First-principles data

trigonal Al₃PAs₂ (space group P3m1), -2.4% isotropic strain within the (0001) plane; HSE06 hybrid DFT; computed VBM–CBM gap: 1.88 eV
tetragonal Sn₂LaNaO₆ (space group I4̄2m); r2SCAN meta-GGA; effective mass of electrons: 0.33 m_0
hexagonal MoWS₂Se₂ (space group P6̄m2), -1% [11̄00] uniaxial strain; PBE+D3(BJ); mean lateral strain ε_lat: 0.176 %
hexagonal TlFe₃Se₃ (space group P6₃/m), magnetic ordering: ferromagnetic; DFT (PBE); electronic density of states near the Fermi level (within about 0.4 eV): 0.586 states/eV per atom; DOS spin polarization near E_F: 39.27 %; maximum spin magnetic moment on a single atom: 2.033 Bohr magnetons
orthorhombic FeMgCsF₆ (space group Imma); PBE+U; magnetic moment per atom: 0.00 μB per atom
trigonal MoWSSe₃ (space group P3m1), uniaxially strained by +2% along [112̄0], zero transverse strain; B3LYP; computed E_g (direct): 1.744 eV
marcasite-type iron diselenide; DFT (PBEsol); effective mass of electrons: 1.26 m_0
trigonal ordered MoS₁.₅Se₀.₅ (space group P3m1), external pressure of 1.5 GPa; r2SCAN+D3(BJ); cell length a: 3.187 Å; lattice parameter c: 12.24 Å; ρ: 5.660 g/cc; average nearest-neighbour interatomic distance: 2.417 Å; mean distance d_avg of the 6 nearest atoms from the Mo site: 2.427 Å
tetragonal barium calcium tungstate (space group I4/m), -3% isotropic strain within the (110) plane; vdW-DF; computed VBM–CBM gap: 2.74 eV; vs expt.: unstrained Ba2CaWO6 (I4/m): band gap 3.6 eV (powder, diffuse reflectance)
Mg3Zn2CdO6 (space group Pm), -2.4% uniaxial strain along [010]; r2SCAN meta-GGA; computed VBM–CBM gap: 1.61 eV
trigonal ordered In₀.₅Ga₀.₅N (space group P3m1); DFT (PBE); atomic volume: 13.9 Å³ per atom
trigonal ZnCdMg₂O₄ (space group P3m1), +2% isotropic strain within the (112̄0) plane; PET-OMat-S (machine-learned potential); strain energy E_s: 5.713 meV per atom; average in-plane stress (σ_xx + σ_yy)/2 (tensile > 0): 3.485 GPa
orthorhombic TiHfO₂S₂ (space group Cmmm), external pressure of 16 GPa; DFT (PBE); computed VBM–CBM gap: 0.00 eV
orthorhombic HfCoF₆ (space group Cmme); PBE+U; formation energy: -3.40 eV per atom
NbTaC2 (space group R-3m), on the lattice of HfTaC2; DFT (PBEsol); electronic density of states near the Fermi level (within about 0.2 eV): 0.353 states/eV per atom; mean magnitude of the group velocity on the Fermi surface: 7.188 10⁵ m/s
Al4Se3S (space group P3m1); PBE+D3(BJ); ρ: 3.296 g/cc; average nearest-neighbour interatomic distance: 2.420 Å; cell length a: 3.687 Å; mean distance d_avg of the 4 nearest atoms from the Al site: 2.456 Å
orthorhombic Hg₂SrSi₂ (space group Imm2); SevenNet-l3i5 (machine-learned potential); lowest zone-center optical phonon frequency (negative if imaginary): -55.78 1/cm
trigonal TaSiC₂ (space group P3m1), P3m1 ordering, 25% unlike pairs; PET-OMat-S (machine-learned potential); energy per atom referenced to the P63mc atomic arrangement: -85.15 meV per atom
monoclinic LiNa₅F₆ (space group C2/m); DFT (PBE); computed VBM–CBM gap: 6.31 eV
K2NaCl3 (space group I4/mmm), -3% biaxial strain in the (001) plane, other dimensions held; PET-MAD-S 1.6 (machine-learned potential); strain energy E_s: 10.07 meV per atom; average in-plane stress (σ_xx + σ_yy)/2 (tensile > 0): -2.094 GPa
HfNiSi (space group F-43m); DFT-LDA; effective mass of electrons: 0.60 m_0
trigonal ordered HgS₀.₂₅Se₀.₇₅ (space group P3m1), +1.2% isotropic strain within the (0001) plane; Stillinger-Weber (force field); atomic volume: 27.7 Å³ per atom
zinc-blende boron nitride, -1% isotropic strain within the (001) plane; GW (G0W0@PBE); computed VBM–CBM gap: 5.92 eV; vs expt.: unstrained BN (zincblende, F-43m): band gap 6.4 eV (300 K, indirect)
rhombohedral Co₄Fe₃ (space group R3̄m), +1.6% [112̄0] uniaxial strain; SevenNet-0 (machine-learned potential); atomic volume: 11.4 Å³ per atom
orthorhombic SnSi₂C₃ (space group Cmc2₁); DFT (PBEsol) (remark: without LO-TO splitting); highest-frequency Γ mode without LO–TO splitting: 824 1/cm
trigonal titanium dioxide (space group P3₁21), +0.5% [0001] uniaxial strain; DFT (PBE) (remark: doubtful); hole eff. mass (directional harmonic avg.): 1.698 m_0; vs expt.: unstrained TiO2 (anatase, I41/amd): hole mass 0.8 m_e (298 K)
tetragonal ordered InP₀.₅As₀.₅ (space group P4̄m2), +1.2% isotropic strain within the (001) plane; GFN1-xTB (tight binding); strain energy E_s: 1.445 meV per atom; average in-plane stress (σ_xx + σ_yy)/2 (tensile > 0): 0.716 GPa
β-quartz silica, biaxially strained by +2.4% in the (0001) plane, cell otherwise fixed; HSE06@PBE; computed VBM–CBM gap: 7.23 eV; vs expt.: unstrained SiO2 (amorphous, fused silica): band gap 8.9 eV
triclinic GeSSe (space group P1); DFT (PBEsol); atomic volume: 25.2 Å³ per atom
TiZrC2 (space group P63mc); DFT-LDA; formation energy: -0.29 eV per atom
trigonal lanthanum silver oxysulfide (space group P3m1); HSE06 hybrid DFT; computed VBM–CBM gap: 1.07 eV
tetragonal AlW₄Nb₂Ta (space group P4/mmm), +2.4% isotropic strain within the (110) plane; DFT-LDA; electronic density of states near the Fermi level (within about 0.2 eV): 0.934 states/eV per atom